Calculated properties

XeC₂O₄F₂ in No. 12 / LDA / cell volume per atom 14.8 Å³/atom
AgCu in No. 166, uniaxial strain ε = +0.75% along [0001] / MACE-MPA-0 (machine-learned potential) / cell volume per atom 15.3 Å³/atom
Nd₂FeCoO₆ in No. 123, P = 15 GPa / PET-OMat-S (machine-learned potential) / cell volume per atom 10.3 Å³/atom
BaCuSO in Pmmm / MACE-MPA-0 (machine-learned potential) / cell volume per atom 20.7 Å³/atom
C₃Se₈ in No. 2 / r2SCAN+D3(BJ) / cell volume per atom 23.7 Å³/atom
Mg₂HfZrRh₂Ga₂ in No. 115, P4̄m2-type order, 33% pairs of dissimilar atoms / r2SCAN / cell volume per atom 17.7 Å³/atom
Zr₂S in No. 194, P = 5 GPa / GFN1-xTB (tight binding) / cell volume per atom 22.4 Å³/atom
ZrTiS₄ in No. 10, under biaxial strain of -1.5% in the (100) plane / MACE-MPA-0+D3(BJ) (machine-learned potential) / cell volume per atom 20.4 Å³/atom
YCoIn₅ in No. 123, uniaxial strain ε = +0.8% along [001] / PET-OMat-S (machine-learned potential) / cell volume per atom 22.7 Å³/atom
Au₂Sn₃ in No. 194 / PET-OMat-S (machine-learned potential) / cell volume per atom 25.1 Å³/atom
Yb₂O₂S in No. 164, P = 3 GPa / PBEsol / cell volume per atom 14.7 Å³/atom
Nb4P5 in I4/m, +0.5% biaxial strain in the (001) plane / r2SCAN / cell volume per atom 17.3 Å³/atom
SrCuSeF in No. 129 / PBEsol / cell volume per atom 17.7 Å³/atom [experiment: volume = 18.25 Å³/atom (diffraction)]
Sr₂Cu₃GaSn₄ in No. 115 / PBEsol / cell volume per atom 22.2 Å³/atom
V4ZnC2As in P-6m2 / PBEsol / cell volume per atom 11.6 Å³/atom
TaNb in No. 25 / PET-OMat-S (machine-learned potential) / cell volume per atom 18.3 Å³/atom
AuCoO₂ in No. 194 / HSE06 / cell volume per atom 10.9 Å³/atom
Ta₅Cr₄Ni in No. 123 / PET-OMat-S (machine-learned potential) / cell volume per atom 14.8 Å³/atom
ZrTiTe₄ in No. 10, under biaxial strain of +2.4% in the (100) plane / rev-vdW-DF2 / cell volume per atom 29.1 Å³/atom
CsSbF₄ in No. 5 / SevenNet-0 (machine-learned potential) / cell volume per atom 23.2 Å³/atom [experiment: CsSbF4 (Pbam): volume = 20.03 Å³/atom (diffraction)]
ScB₄Sb₅ in No. 82 / HSE06 / cell volume per atom 20.9 Å³/atom
HfZrW4 in F-43m / PBEsol / cell volume per atom 18.0 Å³/atom
Cd5S4Se in I4/m, -1% uniaxial strain along [001] / PBEsol / cell volume per atom 20.0 Å³/atom
Fe₇Al in No. 139, under biaxial strain of +3.6% in the (001) plane / PBEsol / cell volume per atom 11.4 Å³/atom